DFT-PBEsol run on Mg2GeO4 (I-42d) finished: mean atomic volume = 12.1 Å3/atom [expt.: Mg2GeO4 (Fd-3m): volume = 10.01 Å³/atom (diffraction)]
DFT (LDA) run on CdTiCl6 (C2) finished: mean atomic volume = 23.5 Å3/atom
DFT-PBE run on Ti3CoPd2Ge3 (Amm2) finished: mean atomic volume = 15.2 Å3/atom
GFN1-xTB (tight binding) run on GaAlAsP (Pm) finished: mean atomic volume = 22.2 Å3/atom
PET-OMat-S+D3(BJ) (machine-learned potential) run on BiSbSe3 (R3m) finished: mean atomic volume = 27.4 Å3/atom
DFT-PBEsol run on Si2CGe (P3m1) finished: mean atomic volume = 15.1 Å3/atom
SevenNet-0+D3(BJ) (machine-learned potential) run on Ga2SeS (R3m) finished: mean atomic volume = 22.9 Å3/atom
DFT-PBEsol run on ZrRuSi2 (Pmc21) finished: mean atomic volume = 15.6 Å3/atom
SevenNet-l3i5 (machine-learned potential) run on NiFe (R-3m) finished: mean atomic volume = 10.6 Å3/atom [expt.: NiFe (P4/mmm): volume = 11.49 Å³/atom (diffraction)]
PET-OMat-S (machine-learned potential) run on PbSiGe10 (P1) finished: mean atomic volume = 22.5 Å3/atom
SevenNet-0 (machine-learned potential) run on In4Al3GaN8 (Pm) finished: mean atomic volume = 13.4 Å3/atom
PET-OMAD-S (machine-learned potential) run on AgPt (P4/mmm) finished: mean atomic volume = 15.7 Å3/atom
PBE+D3(BJ) run on InSbTe3 (C2/m) finished: mean atomic volume = 30.8 Å3/atom
DFT-PBE run on ZrTiN2 (R-3m) finished: mean atomic volume = 10.9 Å3/atom
rigid-ion Morse (force field) run on SnSiO4 (Pmmm) finished: mean atomic volume = 10.2 Å3/atom
PET-MAD-S 1.6+D3(BJ) (machine-learned potential) run on Hf2ZrSe6 (C2/m) finished: mean atomic volume = 25.2 Å3/atom
DFT-PBEsol run on Ga2AlIn3P4As2 (Cm) finished: mean atomic volume = 23.5 Å3/atom
SevenNet-l3i5 (machine-learned potential) run on KTlCl2 (P4/mmm) finished: mean atomic volume = 34.0 Å3/atom
TPSS run on V2NbN3 (P-62m) finished: mean atomic volume = 10.3 Å3/atom
DFT-r2SCAN run on V2CAs MAX phase finished: mean atomic volume = 11.8 Å3/atom
DFT-PBEsol run on Nb2Cr2CN (P4mm) finished: mean atomic volume = 11.1 Å3/atom
MEAM (force field) run on CsCl-type TiCo finished: mean atomic volume = 12.5 Å3/atom
DFT-PBEsol run on Ti (Fm-3m) finished: mean atomic volume = 16.7 Å3/atom [expt.: Ti (P63/mmc): volume = 17.66 Å³/atom (diffraction)]
PET-MAD-S 1.6 (machine-learned potential) run on CoNi2Al3 (P-3m1) finished: mean atomic volume = 11.6 Å3/atom